DFT results

KPCO in R3m by GGA-PBEsol => frequency of the lowest Γ-point optical mode (negative values denote imaginary frequencies) 70.40 1/cm, direction-averaged optical dielectric constant 2.658, directionally averaged long-wavelength refractive index 1.630, refractive index difference n_e − n_o 0.301
trigonal LiSbCl₂I₂ in P3m1, no. 156, at 3 GPa by HSE06@PBE => calculated direct gap E_g,dir 2.558 eV
trigonal WVS₂Se₂ in P3m1, no. 156, -1% isotropic strain within the (0001) plane by PBE+D3(BJ) => unit-cell edge length a 3.183 Å, lattice constant c 12.28 Å, crystallographic density D_x 7.042 g cm⁻³, nearest-neighbor distance averaged over all atoms 2.412 Å, minimum first-shell distance around W 2.403 Å, longest W–neighbour distance in the first coordination sphere 2.527 Å
AlB2-type zirconium diboride, -1.2% isotropic strain within the (0001) plane by GGA-PBE => density of states N(E) averaged over approximately E_F ± 0.2 eV 0.100 states/eV per atom, ΔE vs. the undeformed cell 5.461 meV atom⁻¹, average in-plane stress (tensile positive) -6.862 GPa
1T-tantalum(IV) sulfide, ε_[11̄00] = +1%, uniaxial by r2SCAN+rVV10 => atomic volume 19.5 Å^3/atom; vs experiment: unstrained TaS2 (Fmm2): volume = 35.06 Å³/atom (diffraction)
monoclinic gallium indium oxide Ga₃InO₆ in Cm, no. 8 by GFN1-xTB (tight binding) => atomic volume 11.9 Å^3/atom
Al8C3Sn3 in C2/m by PBE+D3 (remark: doubtful: it includes the strain energy of another functional's geometry) => formation energy per atom 0.21 eV atom⁻¹
orthorhombic intermetallic V₁₂AlSn₃ in Pmmm, no. 47, at 20 GPa by PET-OMat-S (machine-learned potential) => atomic volume 13.4 Å^3/atom
rhombohedral CuScAsCl in R3m, no. 160 by LDA => density of states N(E) averaged over approximately E_F ± 0.2 eV 0.880 states/eV per atom, mean Fermi velocity ⟨v_F⟩ 2.687 10⁵ m/s
Ga₂TeSe, nanosheet, +4.5% uniaxial strain along the shortest lattice vector by r²SCAN (remark: doubtful) => E_vac − E_VBM 5.86 eV
InCu3O2 in R-3m by r²SCAN (remark: without LO-TO splitting) => maximum zone-center phonon frequency (no LO-TO splitting) 621 1/cm
tetragonal ditantalum boride in I4/mcm, no. 140 by r²SCAN => atomic volume 13.6 Å^3/atom; vs experiment: volume = 13.56 Å³/atom (diffraction)
orthorhombic iron cobalt boride FeCoB₂ in Amm2, no. 38 by SevenNet-0 (machine-learned potential) => Hill shear modulus 92.88 GPa, modulus of elasticity (Hill average) 250.5 GPa, Poisson's ratio from the Hill-averaged bulk and shear moduli 0.348, polycrystalline P-wave velocity 7.447 km s⁻¹, polycrystalline transverse sound velocity 3.591 km s⁻¹, elastic-constant Debye temperature T_D 604.4 K
trigonal intermetallic AgCu₂In in P3m1, no. 156 by GGA-PBEsol => mean Fermi velocity ⟨v_F⟩ 9.311 10⁵ m/s
KTlH4N2 in Pm by AM05 => harmonic mean of the directional hole effective masses 0.559 mₑ
rock-salt PbTe in Fm-3m, +1% biaxial strain in the (001) plane, other dimensions held by GGA-PBE => calculated direct gap E_g,dir 0.835 eV; vs experiment: unstrained PbTe (rocksalt, Fm-3m): smallest direct gap = 0.32 eV (300 K, direct)
orthorhombic GaSBr in Pmmn, no. 59, ε_[010] = -1.2%, uniaxial by revPBE+D3 => atomic volume 23.2 Å^3/atom
cubic hafnium platinum germanide HfPtGe in F4̄3m, no. 216, with the lattice vectors of TiPtGe by PET-OMat-S+D3(BJ) (machine-learned potential) => Hill shear modulus 69.90 GPa, modulus of elasticity (Hill average) 190.9 GPa, c11 306.4 GPa, c12 201.6 GPa, c44 84.80 GPa, Poisson's ratio from the Hill-averaged bulk and shear moduli 0.365
tetragonal intermetallic Fe₂CoNi in P4/mmm, no. 123 by EAM (force field) => c44 116.1 GPa, Poisson's ratio from the Hill-averaged bulk and shear moduli 0.345
C15 TaCo₂ by GGA-PBEsol => density of states N(E) averaged over approximately E_F ± 0.2 eV 1.434 states/eV per atom, spin polarization around the Fermi energy -21.55 %, maximum local spin moment 0.361 μ_B
orthorhombic InGaSeTe in Ima2, no. 46 by GGA-PBEsol => atomic volume 26.2 Å^3/atom
orthorhombic zinc metasilicate in Ibam, no. 72, ε_[001] = +1.2%, uniaxial by PET-OMat-S (machine-learned potential) => ΔE vs. the undeformed cell 1.074 meV atom⁻¹, uniaxial stress σ (positive in tension) 2.037 GPa
AuGaSe2 in P3m1, at 2 GPa by GGA-PBE (remark: doubtful) => lattice constant c 6.679 Å
fluorite-type LuH2 in Fm-3m, -0.5% biaxial strain in the (111) plane by GGA-PBEsol (remark: without LO-TO splitting) => maximum zone-center phonon frequency (no LO-TO splitting) 1218 1/cm; vs experiment: unstrained LuH2 (Fm-3m): highest zone-centre phonon = 1200 cm⁻¹ (powder, Raman spectroscopy)
VCuI2F in P2/m by r²SCAN => ⟨d⟩ from the I site to its 4 NNs 2.812 Å
GaAlSb2 in P3m1 by GGA-PBE => calculated direct gap E_g,dir 0.276 eV
monoclinic sodium bismuth oxide NaBiO₂ in C2/c, no. 15, ε_[001] = +0.75%, uniaxial by PBE+D4 => atomic volume 15.5 Å^3/atom; vs experiment: unstrained NaBiO2 (C2/c): volume = 15.60 Å³/atom (diffraction)
NaTl-type lithium aluminide by PET-OMAD-S (machine-learned potential) => frequency of the lowest Γ-point optical mode (negative values denote imaginary frequencies) 270.4 1/cm
tetragonal yttrium nickel borocarbide in I4/mmm, no. 139, -1% isotropic strain within the (001) plane by GGA-PBE => ε_⊥ (normal to the (001) plane) 1.046 %
rhombohedral indium gallium aluminum selenide InGa₂AlSe₆ in R3, no. 146 by GGA-PBEsol => atomic volume 22.1 Å^3/atom
rhombohedral tantalum niobium carbide Ta₄NbC₅ in R3̄m, no. 166 by PET-MAD-S 1.6 (machine-learned potential) => formation energy per atom -0.73 eV atom⁻¹
WTi2ReS8 in P-6m2, +1.6% biaxial strain in the (0001) plane, other dimensions held by PBE+D3(BJ) (remark: doubtful: the cells may be in different spin or electronic states, so their differences needn't come from the stated change) => net spin moment 0.01 μB/atom